CoSb2-type iridium dinitride, +0.75% uniaxial strain along [100] by DFT-r2SCAN => energy relative to the unstrained cell 1.163 meV/atom, uniaxial stress, positive in tension 5.396 GPa
LaYMo₂N₆ (Pm), -1.2% uniaxial strain along [001] by MACE-MPA-0+D3(BJ) (machine-learned potential) => energy relative to the unstrained cell 0.644 meV/atom, uniaxial stress, positive in tension -1.117 GPa
Mg₂CuSn (P4/mmm) by PET-MAD-S 1.6 (machine-learned potential) (remark: without LO-TO splitting) => top optical phonon 255 cm-1
NaCl-type indium(III) phosphide by M06-SX => volume 20.3 Å³/atom; vs measured: InP (F-43m): volume = 25.41 Å³/atom (diffraction)
InAlP2 (I-42d), +3% biaxial strain in the (001) plane by DFT-PBEsol => volume 23.3 Å³/atom
Na₂ScInI₆ (R3) by DFT-r2SCAN => hole mass (harmonic mean over directions) 2.534 m_e
NaLaVO₄ (P4/nmm), -2.25% uniaxial strain along [001] by SevenNet-0 (machine-learned potential) (remark: not the ground state) => volume 13.3 Å³/atom
CaPbTi₂O₆ (Pmm2) by LAK => calculated band gap 3.05 eV
Cd₂Sn₂P₃Sb (C2) by DFT-r2SCAN => mean distance from P to its 4 nearest neighbours 2.569 Å
B19 WIr (Pmma), -0.8% biaxial strain in the (001) plane by DFT-r2SCAN => volume 14.7 Å³/atom; vs measured: unstrained WIr (Pmma): volume = 14.78 Å³/atom (diffraction)
ScZnGaSi (Pmmm) by MACE-MPA-0 (machine-learned potential) => volume 16.4 Å³/atom
WRu₂VC₄ (Pmm2) by DFT-r2SCAN => energy of formation 0.01 eV/atom
Zr₅SiN₈ (R3̄m) by PET-OMat-S (machine-learned potential) => volume 12.9 Å³/atom
Ti₂SeO (P6̄2m) by MACE-MPA-0 (machine-learned potential) (remark: doubtful: the cell and its end members may not have kept one structure) => energy of mixing from TiO and TiSe in the P-6m2 structure 420.5 meV/atom
RbCdSbBr₆ (P312) by DFT-PBEsol => energy of formation -1.10 eV/atom
BaPtNiAs2 (I-4m2) by DFT-PBEsol => density of states within about 0.2 eV of the Fermi level 0.815 states/eV per atom
ZnGePAs (R3m) by DFT-r2SCAN (remark: without LO-TO splitting) => top optical phonon 380 cm-1
Sn₆SiO₈ (F4̄3m) by DFT-HSE06 => lattice constant a 10.38 Å, density 5.159 g/cm³, mean distance to the nearest neighbour 1.935 Å, shortest distance from Si to its first shell of neighbours 1.650 Å, longest distance from Si to its first shell of neighbours 1.650 Å
CrIr5 (Cmmm) by SOGGA => net moment 0.13 μB/atom
In₃Al₂P₃Sb₂ (R3m) by DFT-HSE06 => calculated smallest direct gap 0.190 eV
MgCdHg₄Te₆ (P3m1) by DFT-HSE06 => calculated band gap 0.42 eV
Au₃Ga₂ (P3̄m1) by MS-B86bl => energy of formation -0.21 eV/atom
MnAlSi (I4mm) by DFT-PBEsol => calculated band gap 0.46 eV
Pd₃Pt₃Cu₂ (Immm) by OFR2 => calculated band gap 0.00 eV